r²SCAN+rVV10 predicts that Pd<sub>4</sub>PtSr [Cmmm] (remark: doubtful: it includes the strain energy of another functional's geometry) has a formation energy of -0.4 eV per atom.

GGA-PBEsol predicts that the (010) surface of GaAl2As3 [Imm2] (12.1 Å film) has an ionization energy of 5.2 eV.

HSE06@PBE gives the (001) surface of α-cristobalite SiO2 [P41212] (5.3 Å film) a theoretical smallest direct gap of 5.241 eV. As measured, bulk SiO2 (P42/mnm) has an optical gap of 8.75 eV (single crystal, 290 K, optical absorption threshold).

GGA-PBE predicts that a two-dimensional crystal of AlGa<sub>5</sub>Se<sub>6</sub> (remark: doubtful) has an electron affinity of 3.8 eV.

GGA-PBE predicts that the (11-20) surface plane of ordered Hf<sub>0.5</sub>Zr<sub>0.5</sub>N [P-6m2] (9.5 Å film) has a mean distance to the nearest neighbour of 2.185 Å, a distance between the film's outermost nuclei of 7.926 Å and a shortest distance between two atoms of 2.074 Å.

PET-OMat-S (machine-learned potential) predicts that the (100) surface plane of KMgSb [P4/nmm] (19.4 Å film) has a surface energy of 0.4 J/m².

GGA-PBE gives L10 GaMn [P4/mmm] a magnetic moment of 1.2 μB per atom.

GGA-PBEsol gives a two-dimensional crystal of BiO<sub>2</sub>S<sub>4</sub>Sb<sub>3</sub> (remark: doubtful) an ionization energy of 5.4 eV.